[r²SCAN+rVV10] Cs2CuBr4 [Pnma]: ΔE to next VB (same spin) = 0.00 eV
[r²SCAN+rVV10] FeOCl-type zirconium nitride chloride: average volume per atom = 20 A^3/atom [measured: ZrNCl (R-3m): volume 17.29 Å³/atom (diffraction)]
[r2SCAN] monoclinic TiPaNaO5 [C2/c, No. 15]: number of electrons in occupied 2p states per O atom = 4.7, centre of gravity of the occupied O 2p states with respect to the top of the valence band = -1.72 eV
[r2SCAN] orthorhombic Ga3IrHf3 [Cmcm, No. 63]: calculated Eg^SOC = 0.00 eV
[r²SCAN+U] Y2Co(SO4)2(TeO3)2 [P-1]: site-resolved magnetic moment (Co) = 2.61 μB
[r2SCAN] rhombohedral Cr4Se3S3 [R3, No. 146]: net spin moment = 0.0 Bohr magnetons per atom
[r²SCAN+rVV10] tetragonal ZnAgBaSb2 [I-4m2, No. 119]: real part of the dielectric function at 633 nm = 6.9, imaginary part of the dielectric function at 633 nm = 11
[r²SCAN+rVV10] Ba2ZnZrSe5 [Cmc21]: average atomic basin volume of barium from Bader analysis = 26.4 Å3, average atomic basin volume of zinc from Bader analysis = 14.7 Å3, average atomic basin volume of zirconium from Bader analysis = 13.9 Å3, average atomic basin volume of selenium from Bader analysis = 33.7 Å3
[r²SCAN+rVV10] monoclinic Bi2AuPtSr [P2_1/m, No. 11]: reflectance at 450 nm = 47 %, reflectance at 550 nm = 51 %, reflectance at 633 nm = 50 %, reflectance at 650 nm = 49 %
[r2SCAN] cubic Ca4LiB3N6 [Im-3m, No. 229]: energy spacing of the two uppermost valence bands = 0.00 eV
[r²SCAN+U+rVV10] monoclinic ScCoTlCl6 [C2, No. 5]: number of electrons in occupied 6s states per Tl atom = 2.0, centre of gravity of the occupied Tl 6s states with respect to the top of the valence band = -2.72 eV, number of electrons in occupied 6p states per Tl atom = 0.7, number of electrons in occupied 3d states per Co atom = 7.2, centre of gravity of the occupied Co 3d states with respect to the top of the valence band = -3.08 eV, number of electrons in occupied 3d states per Sc atom = 1.5
[r²SCAN+rVV10] hexagonal Bi3Sr10Sb3 [P-62m, No. 189]: bulk modulus = 33 GPa
[r²SCAN+U] tetragonal Ni2TlRb2F7 [I4/mmm, No. 139]: average volume per atom = 15 A^3/atom
[r2SCAN] RhIr [C2/m]: unscreened plasma energy of the conduction electrons = 8.59 eV, lowest bare plasma energy over all polarisations = 7.19 eV, plasmonic figure of merit −ε′/ε″ at 633 nm = 0.80, percentage of solar radiation absorbed by an opaque slab = 18 %, visible light transmittance of a 10 nm film = 8 %, hyperbolic window width = 0.00 eV
[r²SCAN+rVV10] Cs2NpPu2S6 [C2/m]: electron band mass = 3.10 mₑ
[r2SCAN] tetragonal sodium iron arsenide [P4/nmm, No. 129]: Vzz(As) = -1.54 ×10²¹ V/m², asymmetry parameter η of the As EFG tensor = 0.23, modulus of the arsenic nuclear quadrupole coupling e²Qq/h = 11.6 MHz, highest nuclear quadrupole resonance frequency of arsenic = 5.86 MHz